crystal & symmetry & case & experimental value & method & remark & theoretical bandgap energy [eV] \\
\hline
PdAu2In3 & R3m & +0.5% biaxial strain in the (0001) plane & - & PBE & - & 0.00 \\
tetragonal Al1 In1 P2 & P-4m2, tetragonal & [001] axis strained uniaxially by +1.6% & Al0.5In0.5P (alloy, F-43m): smallest direct gap 2.69 eV (film, 5 K) & GW (G0W0 from PBE) & - & 2.19 \\
Mg2AsBr & R3m & - & - & HSE06 & - & 0.82 \\
orthorhombic Ge2 N2 O1 & Cmc2_1, orthorhombic & ε = +2.4% along [001], all other strain components zero & - & PBE & - & 2.38 \\
monoclinic Co2 Ni1 Pd1 Pt2 & C2/m, monoclinic & (001) biaxial strain, ε = +0.5% & - & PBE & - & 0.00 \\
monoclinic Li1 O2 Sb1 & C2/c, monoclinic & - & - & HSE06@PBE & - & 2.87 \\
SnGeO2 & P4/nmm & -1.5% biaxial strain in the (001) plane & - & HSE06@PBE & - & 1.05 \\
monoclinic NaAlMo2O8 (sodium aluminum molybdate) & P2, monoclinic & - & NaAlMo2O8 (monoclinic, C2/c): optical gap 4.5 eV (ceramic, diffuse reflectance) & PW91 & - & 2.25 \\
cinnabar-type mercuric telluride & - & +2% (0001) biaxial strain, out-of-plane dimension fixed & unstrained HgTe (F-43m): band gap 0.0 eV (300 K) & r2SCAN & - & 1.22 \\
hexagonal B1 Ba1 F2 Ga1 O3 & P-62c, hexagonal & lattice fixed to that of BaAlBO3F2 & - & PBEsol0 & - & 7.98 \\
orthorhombic Pb8 S2 Se3 Te3 & Pmm2, orthorhombic & [001] axis strained uniaxially by +2% & - & r2SCAN+rVV10 & - & 0.80 \\
cubic Ag1 Ga1 In1 Pt1 & F-43m, cubic & lattice fixed to that of MgPtAgGa & - & PBE & - & 0.00 \\
Ca2TiVO6 & P4/mmm & at 3 GPa & - & r2SCAN & - & 0.00 \\
GaInO3 & R3c & +1.5% biaxial strain in the (0001) plane & unstrained GaInO3 (β-Ga2O3 type, C2/m): band gap 3.3 eV (approximate) & HSE06@PBE & - & 2.75 \\
monoclinic Ag1 Mo3 & P2/m, monoclinic & - & - & PBE & - & 0.00 \\
tetragonal PbTiO3 & P4mm & - & - & PBE & doubtful: it relaxed to a cell whose proportions differ from the given one's by over 8% & 1.90 \\